- CuGa2Se3Br [Cm]: DFT-HSE06 calculated electronic band gap 1.67 eV
- Hf2ZrNi2Pd2Sb4 [Pm]: DFT-HSE06 calculated electronic band gap 0.00 eV
- NaGaH4 [Cmcm]: DFT-HSE06 calculated electronic band gap 5.93 eV
- MnCrVSe4 [Cm]: DFT-r2SCAN calculated electronic band gap 0.00 eV
- CuRuTeO6 [C2/c]: DFT-HSE06 calculated electronic band gap 1.00 eV
- Ag6Ga5 [C2/m]: DFT-r2SCAN calculated electronic band gap 0.00 eV
- lanthanum(III) fluoride [P-3c1]: GW (G₀W₀@r2SCAN) calculated electronic band gap 11.82 eV [measured: optical gap = 10.1 eV (295 K, synchrotron VUV absorption edge)]
- Rh2FeGe [I4/mmm]: DFT-HSE06 calculated electronic band gap 0.00 eV
- Sr2ZrRuO6 [Fm-3m]: DFT-HSE06 calculated electronic band gap 0.80 eV
- CsCuZnTe2 [Cmme]: DFT-HSE06 calculated electronic band gap 2.43 eV
- CsAgMnBr4 [P21/m]: DFT-HSE06 calculated electronic band gap 3.83 eV
- K2Ca2BiSb [P4mm]: DFT-HSE06 calculated electronic band gap 1.84 eV